First-principles data

Within r²SCAN+rVV10, RbLaS4 (space group P4/nbm) is found to have a calculated band-gap energy of 1.7 eV. TlSn2Te3 (space group P-3m1) was studied in r2SCAN meta-GGA, where its calculated band-gap energy equals 0.0 eV. K2ZrSi2O7 (space group P21/c) was studied in HSE06 hybrid DFT, where its calculated band-gap energy equals 6.5 eV. orthorhombic Br1 In1 (space group Cmcm) was studied in HSE06 hybrid DFT, where its calculated band-gap energy equals 1.2 eV. In the lab, it shows a band gap of 2.13 eV (single crystal, 2 K, wavelength-modulated absorption). monoclinic Al15 B1 C8 S8 (space group C2) was studied in r²SCANh, where its calculated band-gap energy equals 2.6 eV. monoclinic Pd5 Se4 (space group P21/c) was studied in r²SCAN+rVV10, where its calculated band-gap energy equals 0.0 eV. Within HSE06 hybrid DFT, orthorhombic Ag1 Ga1 Se3 Zn1 (space group C2221) is found to have a calculated band-gap energy of 1.6 eV. Within HSE06 hybrid DFT, monoclinic N3 P1 Si1 (space group Cc) is found to have a calculated band-gap energy of 5.8 eV. triclinic As8 Ge16 P24 Sn1 Zn15 (space group P1) (non-spin-polarized) was studied in r²SCANh, where its calculated band-gap energy equals 0.7 eV. monoclinic Ge4 O9 Sn1 (space group C2) was studied in HSE06 hybrid DFT, where its calculated band-gap energy equals 4.7 eV. monoclinic Bi4 O9 Zn1 (space group P2/c) was studied in HSE06 hybrid DFT, where its calculated band-gap energy equals 2.6 eV. orthorhombic K2 Pt1 Se2 (space group Immm) was studied in DD-r²SCANH with spin-orbit coupling, where its calculated band-gap energy equals 2.4 eV. ScSbS3 (space group Pnma) was studied in DD-r²SCANH with spin-orbit coupling, where its calculated band-gap energy equals 2.2 eV. Within HSE06 hybrid DFT, orthorhombic In1 N4 P1 Zn2 (space group Pmn21) is found to have a calculated band-gap energy of 2.9 eV. Within HSE06 hybrid DFT, monoclinic La4 O9 Zn3 (space group P21/c) is found to have a calculated band-gap energy of 4.3 eV. Within GW (G₀W₀@r²SCAN), monoclinic In1 Mg2 N4 P1 (space group Pc) (start: r²SCAN) is found to have a calculated band-gap energy of 4.0 eV. Within HSE06 hybrid DFT, CoGa7Si8O28 (space group P1) is found to have a calculated band-gap energy of 3.6 eV. Within G0W0 with spin-orbit coupling, orthorhombic Ag1 Na1 Te1 (space group Pnma) is found to have a calculated band-gap energy of 1.3 eV. tetragonal Hf5 Os1 Sb2 (space group I4/mcm) was studied in r2SCAN meta-GGA, where its calculated band-gap energy equals 0.0 eV. Within HSE06+D3, monoclinic Cd1 Cu2 S1 Se3 Si1 (space group Cm) is found to have a calculated band-gap energy of 1.9 eV. Within HSE06 hybrid DFT, monoclinic Ag8 As8 Mg1 O32 Sr7 (space group Cm) is found to have a calculated band-gap energy of 3.2 eV. Within HSE06 hybrid DFT, monoclinic O8 Ta2 Zn3 (space group C2/c) is found to have a calculated band-gap energy of 5.5 eV. As measured, it has a band gap of 4.5 eV (powder, UV-Vis diffuse reflectance). Within HSE06 hybrid DFT, monoclinic Al1 Ga1 Te3 (space group Cc) is found to have a calculated band-gap energy of 1.7 eV. Within DD-RSH-CAM with spin-orbit coupling, orthorhombic La3 S6 Sb1 (space group Cmc21) is found to have a calculated band-gap energy of 2.2 eV. Within r²SCANh, cubic Na3 Sb1 Te3 (space group P213) is found to have a calculated band-gap energy of 2.3 eV. Within r2SCAN meta-GGA, Cu2InGaS4 (space group I-42m) is found to have a calculated band-gap energy of 0.6 eV. PrAlTeO6 (space group P-31c) was studied in r2SCAN meta-GGA (remark: 4f levels left out), where its calculated band-gap energy equals 4.5 eV. rhombohedral ordered LiBr0.5Cl0.5 (space group R-3m) was studied in HSE06 hybrid DFT, where its calculated band-gap energy equals 6.3 eV. orthorhombic In1 O3 Sm1 (space group Pnma) was studied in HSE06 hybrid DFT (remark: 4f levels left out), where its calculated band-gap energy equals 4.2 eV. As measured, In1 O3 Sm1 (Pnma) has a band gap of 4.12 eV (orthorhombic perovskite, ceramic, diffuse reflectance spectroscopy). monoclinic Cu1 O8 P2 V1 (space group P21/m) was studied in r²SCAN+U+rVV10, where its calculated band-gap energy equals 1.4 eV. orthorhombic Ag1 Cs2 Nb1 S4 (space group Fddd) was studied in DD-r²SCANH with spin-orbit coupling, where its calculated band-gap energy equals 4.2 eV. Within HSE06 hybrid DFT, tetragonal O1 Sr2 Te1 (space group P4/nmm) is found to have a calculated band-gap energy of 2.8 eV.